Calculated properties

* Ag3LiO2 (space group #224): r²SCAN mean atomic volume 14.4 Å³ per atom [experiment: Ag3LiO2 (Ibam): volume 14.10 Å³/atom (diffraction)]
* DyPtBi (space group F-43m), +1% biaxial strain in the (001) plane: GGA-PBE (remark: doubtful: the cells may be in different spin or electronic states, so their differences needn't come from the stated change) density of states N(E) averaged over approximately EF ± 0.2 eV 2.539 states/eV per atom, average Fermi velocity 0.622 10⁵ m/s, degree of spin polarisation around EF -90.38 %, largest on-site spin moment 4.732 Bohr magnetons, total energy per atom referenced to zero strain -12.24 meV atom⁻¹, mean in-plane stress (negative in compression) 1.156 GPa